Simulation summary

HfO6SnSr2 (P4/mmm), under an applied pressure of 2.5 GPa | PBEsol | volume 13 Å³ per atom
In3Ga2Al3P8 (Cm), -0.75% biaxial strain in the (001) plane | r²SCAN | hole mass (harmonic mean over directions) 0.286 m_e | energy relative to the unstrained cell 1.388 meV/atom | mean in-plane stress, positive in tension -1.296 GPa
HfN (hafnium mononitride) (P6_3/mmc) | PBEsol | density of states within about 0.2 eV of the Fermi level 0.388 states/eV per atom | mean Fermi velocity 4.922 10⁵ m/s
zinc blende cadmium(II) sulfide | r²SCAN | shear modulus (Hill average) 17.07 GPa | Young's modulus (Hill average) 46.87 GPa | elastic constant C11 73.62 GPa | elastic constant C12 55.29 GPa | elastic constant C44 25.86 GPa; vs lab value: CdS (hexagonal, P63mc): shear modulus = 15 GPa (293 K, polycrystal average from single-crystal data), Young's modulus = 42 GPa (polycrystal, 293 K)
cubic perovskite europium titanium oxide | SevenNet-l3i5 (machine-learned potential) | volume 12 Å³ per atom; vs lab value: volume = 11.91 Å³/atom (diffraction)
AlBN2 (P3m1), -4.5% biaxial strain in the (0001) plane | HSE06 | calculated band gap 4.7 eV
WMoS4, sheet, -0.75% uniaxial strain in its plane, at right angles to a shortest lattice vector | GFN1-xTB (tight binding) | electron effective mass 0.51 electron masses
WO3 (P-421m), +2.4% biaxial strain in the (001) plane | BLYP | electron effective mass 0.47 electron masses; vs lab value: unstrained WO3 (P21/c): electron mass = 0.9 m_e (298 K, approximate value)